{"formula": "MgO2", "sg": "Pa-3", "xc": "HSE06", "calculated minimum direct band gap [eV]": 6.51, "experimental value": "MgO2 (Pa-3): optical gap 4.41 eV (nanostructure, UV-Vis absorption)"}
{"formula": "Zn12Li14N13", "sg": "R3", "xc": "r2SCAN", "magnetic moment [μB/atom]": 0.00}
{"formula": "SnAgLa3S7", "sg": "P6_3", "xc": "r2SCAN", "E_form [eV per atom]": -1.76}
{"formula": "Nb3Ru2O10", "sg": "Pna2_1", "xc": "r2SCAN", "remark": "the magnetic order is undecided", "maximum local magnetic moment [μB]": 0.39, "μ_0M_s [T]": 0.07, "magnitude of the spin polarization at the Fermi level [%]": 100, "ferromagnetic stabilization energy relative to the lowest competing magnetic order [meV per magnetic atom]": 2}
{"formula": "Pt5Ga3", "sg": "Pmma", "case": "neutral Pt vacancy, Pt-rich", "xc": "r2SCAN", "ΔEf [eV]": 0.89}
{"formula": "GaLi8", "sg": "I4/mmm", "xc": "r2SCAN", "D_calc [g/cm3]": 1.25, "E_hull (compound itself excluded from the hull) [meV/atom]": 17, "energy of cohesion [eV per atom]": 1.81, "electronic density of states at the Fermi level N(EF) [per eV per atom]": 0.44}
{"formula": "Bi2Te3", "sg": "P-3m1", "xc": "r²SCAN+D4", "shear modulus μ [GPa]": 14, "Young's modulus [GPa]": 35, "experimental value": "Bi2Te3 (R-3m): shear modulus 18 GPa (polycrystal, 300 K, resonant ultrasound), Young's modulus 32 GPa"}
{"formula": "Pb2SrLi6O6", "sg": "R-3", "xc": "r2SCAN", "surface energy weighted by Wulff facet area fractions [J/m^2]": 0.38, "surface area fraction of the dominant form on the equilibrium crystal shape [%]": 47, "flatness of the Wulff polyhedron": 1.1, "degree of elongation of the equilibrium particle shape": 1, "sphericity of the Wulff shape": 0.89, "formation energy E_f of 5 nm NPs [eV per atom]": -1.785}
{"formula": "Ga2NiMg", "sg": "Cmcm", "xc": "r2SCAN", "D_calc [g/cm3]": 6.06, "E_hull (compound itself excluded from the hull) [meV/atom]": -2, "energy of cohesion [eV per atom]": 3.35, "electronic density of states at the Fermi level N(EF) [per eV per atom]": 0.33}
{"formula": "bixbyite Al2O3", "sg": "Ia-3", "xc": "BEEF-vdW", "calculated electronic band gap [eV]": 5.41, "experimental value": "Al2O3 (sapphire, R-3c): band gap 8.86 eV (perpendicular orientation)"}
{"formula": "ordered Sn0.5Ge0.5O2", "sg": "P2_1/c", "xc": "the study of doping limits (r²SCAN, against HSE06's band edges)", "p-type doping limit above the VBM [eV]": 0.88, "upper limit of the Fermi level under n-type doping, measured down from the CBM [eV]": -1.67}
{"formula": "Sc9K2CsTe12", "sg": "C2/m", "xc": "r²SCAN+rVV10", "shear modulus μ [GPa]": 25, "Young's modulus [GPa]": 63}
{"formula": "AlHfAu2", "sg": "Fm-3m", "case": "(311) surface plane", "xc": "r2SCAN", "E_vac − EF [eV]": 4.09}
{"formula": "GaMo2Si3", "sg": "P4mm", "case": "(001) surface plane, slab: large", "xc": "RPBE", "RPBE-calculated carbon adsorption energy ΔE_C* [eV]": 1.83, "RPBE-calculated oxygen adsorption energy ΔE_O* [eV]": -0.17, "DFT-RPBE ΔΔE_ads(C − O) [eV]": 2.01}
{"formula": "Mo6Mg3Rb2O16", "sg": "P-3m1", "xc": "r2SCAN", "ν of the most intense IR absorption [cm^-1]": 401, "band strength A of the most intense infrared absorption [km/mol per formula unit]": 5271, "volume-normalized sum of all IR mode intensities [km/mol per Å³]": 50.96, "strongest IR peak intensity normalized to the sum of all IR intensities [%]": 29, "frequency of the highest optical mode at q = 0 neglecting LO–TO splitting [cm^-1]": 822}
{"formula": "IrTaAs", "sg": "Pnma", "case": "(210) surface plane", "xc": "r2SCAN", "E_vac − EF [eV]": 4.70}